First-principles data

* ilmenite FeTiO3: revPBE+D3 calculated band gap 0.00 eV
* Tl4PbTe3 (space group I4/mcm), structure from r2SCAN with the rVV10 vdW correction: HSE06 calculated band gap 0.37 eV; vs expt.: band gap 0.19 eV (tetragonal, single crystal, ellipsometry / UV-vis diffuse reflectance)
* hexagonal CdS, structure from r2SCAN with the rVV10 vdW correction: r2SCAN0 calculated band gap 3.15 eV; vs expt.: band gap 2.44 eV (hexagonal (wurtzite), powder, UV-Vis diffuse reflectance)
* K4Nb2S11 (space group Pca2_1), structure from r2SCAN with the rVV10 vdW correction: CAM-B3LYP calculated band gap 5.12 eV
* chalcopyrite CuAlSe2 (space group I-42d): PBE0 calculated band gap 2.93 eV; vs expt.: band gap 2.67 eV (direct)
* rock-salt CsF, structure from r2SCAN relaxation: HLE17 calculated band gap 7.48 eV; vs expt.: band gap 9.8 eV (rock salt, mostly low-temperature values)
* GdScO3 (space group Pnma): r²SCAN calculated band gap 4.56 eV
* NaCl-type SrSe, structure from r2SCAN with the rVV10 vdW correction: HSE06 calculated band gap 3.06 eV; vs expt.: band gap 3.81 eV (NaCl structure, 2 K, indirect, X-Gamma)